DFT results

| compound | space group | case | experiment | functional | remark | calculated band gap [eV] |
|---|---|---|---|---|---|---|
| Au2Ag8In | C2/m | (001) surface, 18.7 Å film | - | HISS | - | 0.00 |
| Sr$_{2}$In$_{3}$Bi$_{2}$ | #12 | (110) surface, 14.2 Å thin film | - | N12 | - | 0.00 |
| La$_{4}$Pd$_{2}$Ag$_{5}$ | #10 | (100) surface, 14.8 Å thin film | - | r2SCAN+SOC | - | 0.00 |
| BaW$_{2}$O$_{6}$ | #12 | - | - | r2SCAN meta-GGA | - | 1.53 |
| YAu$_{2}$ | #139 | (001) surface, 4.5 Å thin film | - | r2SCAN+SOC | - | 0.00 |
| ScNbP | #62 | (010) surface, 7.1 Å thin film | - | HSE06 hybrid DFT | - | 0.00 |
| ordered InP$_{0.5}$Sb$_{0.5}$ | #122 | - | - | HSE06 hybrid DFT | - | 0.72 |
| Au$_{3}$Cu$_{4}$ | #69 | - | - | DFT (PBEsol) | doubtful: it relaxed to a cell whose proportions differ from the given one's by over 8% | 0.00 |
| Fe$_{4}$Co$_{3}$Pd | #139 | (100) surface, 7.7 Å thin film | - | HISS | - | 0.00 |
| Ti$_{2}$CoNi$_{2}$Si$_{4}$ | #156 | - | - | HSE06 hybrid DFT | - | 0.00 |
| Mg$_{2}$PbS$_{3}$ | #164 | - | - | WC | - | 1.24 |
| Ir$_{2}$Pt | #63 | - | - | DFT-LDA | - | 0.00 |
| PbO2 | Pnma | (100) surface, 16.3 Å film | bulk PbO2 (β, P42/mnm): optical gap 1.7 eV | HSEsol+SOC | - | 0.55 |
| Mg$_{3}$SiO | #74 | - | - | M06-SX | - | 0.00 |
| CuIn$_{2}$Sb$_{2}$ | #14 | (001) surface, 8.4 Å thin film | - | HSE06 hybrid DFT | - | 0.00 |
| WTi$_{2}$VC$_{4}$ | #12 | (010) surface, 7.5 Å thin film | - | HSE06 hybrid DFT | - | 0.00 |
| rhombohedral BaBiO3 | R-3 | - | - | r2SCAN meta-GGA | - | 0.33 |
| Hf$_{2}$N$_{2}$O | #11 | - | - | HSE06 hybrid DFT | - | 2.29 |
| Sr$_{2}$TaNbO$_{7}$ | #38 | - | - | HSE06 hybrid DFT | - | 4.05 |
| Sr2PbGe2 | Cmmm | (100) surface, 6.0 Å film | - | rev-vdW-DF2 | - | 0.00 |
| Pb3CdSeTe3 | Amm2 | (010) surface, 13.2 Å film | - | HISS | doubtful: the cell's symmetry or starting geometry may have kept it from a lower structure | 0.68 |
| TiIrCoAl | P4mm | - | - | HSE06 hybrid DFT | - | 0.00 |
| 2H-SnS2 | P-3m1 | sheet, 5 layers | SnS2 (P-3m1): band gap 2.27 eV (monolayer) | r2SCAN+rVV10 | - | 1.83 |
| Co$_{4}$V$_{2}$Si$_{3}$Ge | #38 | - | - | DFT (PBEsol) | doubtful | 0.00 |
| HgAsP | - | film with its surfaces parallel to the (11$\bar{2}$0) planes, around 9 Å in thickness, indices relative to the ordered structure's axes, outermost P exchanged for N | - | HSE06 hybrid DFT | - | 0.76 |
| InAl4N5 | I-4 | (100) surface, 10.6 Å film | Al0.8In0.2N (alloy, P63mc): band gap 4.24 eV (film, along c, 300 K, spectroscopic ellipsometry) | HISS | - | 2.58 |
| Cu6Zn5Al | Cmmm | (010) surface, 18.9 Å film | - | r2SCAN meta-GGA | - | 0.00 |
| NiFe2Se4 | - | (001) film, about 10 Å thick | - | PBEsol+DMFT | - | 0.00 |
| Nb3MoCN2 | Immm | (100) surface, 4.4 Å film | - | HSE06 hybrid DFT | - | 0.00 |
| CeIrGa$_{3}$ | #42 | - | - | SCAN | - | 0.00 |
| CoRh$_{2}$Se$_{4}$ | #227 | - | - | HSE03 | - | 0.00 |
| NaHgPS$_{4}$ | #82 | (100) surface, 6.3 Å thin film | - | HISS | - | 3.77 |